First-principles data

[PET-OMat-S+D3(BJ) (machine-learned potential)] yttrium tantalum oxide (Y3TaO7) (Cmcm, No. 63), at p = 4 GPa: average volume per atom = 13 Å^3/atom [measured: Y3TaO7 (C2221) at ambient pressure: volume 13.17 Å³/atom (diffraction)]
[PET-OMat-S (machine-learned potential)] Fe-Co-Ni compound FeCoNi (P3m1, No. 156), ε_biax = +1.5% in the (0001) plane: strain energy = 5.526 meV per atom, mean in-plane normal stress in the tension-positive convention = 5.095 GPa
[HSE06@PBE] HfZrS3Se (P3m1): calculated minimum direct energy gap = 2.288 eV
[DFT (PBE)] Ta-Mo compound TaMo6 (Fmmm, No. 69): DOS near EF (about ±0.2 eV) = 0.530 states/eV per atom
[DFT (PBE)] Ti-W-Al compound TiWAl2 (Pmmm, No. 47): DOS near EF (about ±0.2 eV) = 0.510 states/eV per atom, average band velocity magnitude at EF = 4.182 10⁵ m/s
[DFT (PBEsol)] tin platinum cobalt oxide (SnPtCo2O4) (C2/m, No. 12), ε_biax = +1.6% in the (001) plane (remark: doubtful): strain energy = 5.814 meV per atom
[MACE-MPA-0 (machine-learned potential)] Mn-Fe-Pd-Ni compound Mn2Fe2PdNi3 (Pmmm, No. 47): average volume per atom = 12 Å^3/atom
[r2SCAN meta-GGA] antifluorite diiridium phosphide: average volume per atom = 14 Å^3/atom [measured: volume 14.19 Å³/atom (diffraction)]
[MACE-MPA-0 (machine-learned potential)] CsCl-type osmium monosilicide, +1.5% shear, axes [110] and [001]: lowest q = 0 optical phonon frequency ν_opt (minus sign if imaginary) = 182.1 cm⁻¹
[DFT (PBE)] GeTiO3 (I4/m, No. 87), at p = 0.5 GPa: calculated minimum direct energy gap = 1.753 eV
[AM05] PbGe11 (P3m1): DOS near EF (about ±0.4 eV) = 0.127 states/eV per atom
[DFT (PBEsol)] B2 nickel monoaluminide (Pm-3m, No. 221), ε_biax = +0.8% in the (110) plane: lowest q = 0 optical phonon frequency ν_opt (minus sign if imaginary) = 287.5 cm⁻¹